At the r²SCAN level, IrPdSi2 in Pmc21, orthorhombic shows a V/N of 14.5 Å³/atom.

According to r²SCAN, Gd4O4Se3 in Amm2, orthorhombic has a V/N of 18.7 Å³/atom.

According to r²SCAN, Mg4AgAl in I422 has a V/N of 20.6 Å³/atom.

At the r²SCAN level, MnFeB2 in Amm2, orthorhombic shows a V/N of 8.3 Å³/atom.

At the r2SCAN+rVV10 level, C26H24CuN6O6 in P-1, triclinic shows a V/N of 9.5 Å³/atom.

According to r²SCAN, Sr2ScAu4Ga3 in P-4m2 has a V/N of 22.1 Å³/atom.

At the r2SCAN+U level, Ag3MnO4 in C2/m, monoclinic shows a V/N of 12.6 Å³/atom.

According to r²SCAN, SrCoSn2 in Cmcm, orthorhombic has a V/N of 23.7 Å³/atom.

According to r2SCAN+U, Na4NiPoO6 in P-1 has a V/N of 11.9 Å³/atom.

According to r2SCAN+rVV10, Ba2GaBi3 in Pmm2, orthorhombic has a V/N of 37.1 Å³/atom.

According to r²SCAN, LaNiGe3 in I4mm, tetragonal has a V/N of 18.8 Å³/atom.

At the r²SCAN level, VRh6Ir2 in C2/m shows a V/N of 13.8 Å³/atom.

At the r²SCAN level, NaEuO2 in C2/c, monoclinic shows a V/N of 14.4 Å³/atom.

At the r²SCAN level, BaMgRhAl2 in P4/mmm, tetragonal shows a V/N of 23.6 Å³/atom.

At the r²SCAN level, Ho5Co4Si14 in P21/c, monoclinic shows a V/N of 15.9 Å³/atom. Experiment gives it a volume of 16.06 Å³/atom (diffraction).

At the r2SCAN+rVV10 level, (NH4)4HgBr6 in P4/mnc, tetragonal shows a V/N of 13.2 Å³/atom.

According to r²SCAN, LaAlSi in I41md, tetragonal has a V/N of 23.0 Å³/atom.

At the r²SCAN level, LaBi2O4Cl in P4/mmm, tetragonal shows a V/N of 17.9 Å³/atom.

At the r²SCAN level, AgGa2 in I4/mcm, tetragonal shows a V/N of 18.0 Å³/atom.

According to r²SCAN, TaMo3 in P21/m has a V/N of 16.1 Å³/atom.

According to r2SCAN+U, Sr2FeF7 in P21/c, monoclinic has a V/N of 13.2 Å³/atom.

At the r2SCAN+rVV10 level, Pb3Te2S in Immm, orthorhombic shows a V/N of 31.5 Å³/atom.

According to r²SCAN, SrRhPb in C2/m, monoclinic has a V/N of 27.0 Å³/atom.

At the r²SCAN level, SrMgGaGe2 in I-4m2, tetragonal shows a V/N of 22.4 Å³/atom.